First-principles data

In experiments on PtSn4 (orthorhombic PtSn4-type, Ccce), the Debye temperature is 210 K (single crystal, calorimetric, specific heat). With GGA-PBEsol, we obtain for PtSn4 (P3121) an elastic constant C33 of 115.9 GPa, an elastic constant C44 of 32.49 GPa, a Poisson's ratio (Hill average) of 0.337, a longitudinal speed of sound in a polycrystal of 3.467 km/s, a transverse speed of sound in a polycrystal of 1.719 km/s and an elastic Debye temperature of 199.9 K.
With DFT-LDA, we obtain for MgTiBr6 (R-3) a hole mass (harmonic mean over directions) of 0.557 m_e.
Calculations on Nb2Ru5Al (Pmmm) with DFT-LDA yield a calculated band gap of 0.00 eV.
Calculations on trigonal Hf3Zr2VN6 (P3m1) with PET-OMAD-S (machine-learned potential) yield an elastic constant C44 of 113.0 GPa, a Poisson's ratio (Hill average) of 0.268, a longitudinal speed of sound in a polycrystal of 6.351 km/s, a transverse speed of sound in a polycrystal of 3.574 km/s and an elastic Debye temperature of 532.6 K.
Calculations on trigonal KAgPtF6 (P312) (+1% biaxial strain in the (0001) plane) with r2SCAN meta-GGA yield a lattice constant a of 6.070 Å, a lattice constant c of 4.921 Å, a density of 4.823 g/cm³, a mean distance to the nearest neighbour of 2.090 Å, a shortest distance from K to its first shell of neighbours of 2.657 Å and a longest distance from K to its first shell of neighbours of 2.657 Å.
Measurements on GeO2 (rutile structure, P42/mnm) find a density of 6.279 g/cm³ (298 K). With GGA-PBEsol, we obtain for hexagonal GeO2 (P6322) a density of 3.292 g/cm³, a mean distance to the nearest neighbour of 1.736 Å, a lattice constant a of 5.143 Å, a lattice constant c of 9.215 Å and a mean distance from the Ge site to its 4 nearest neighbours of 1.743 Å.
Calculations on In7P4As3 (R3m) (R3m order with 14% unlike pairs) with MS0 yield an energy relative to the R3m order with 29% unlike pairs of -0.454 meV/atom.
Calculations on monoclinic Te3Se4 (C2/m) with r²SCAN+D4 (remark: doubtful: it includes the strain energy of another functional's geometry) yield a formation energy of 0.09 eV per atom.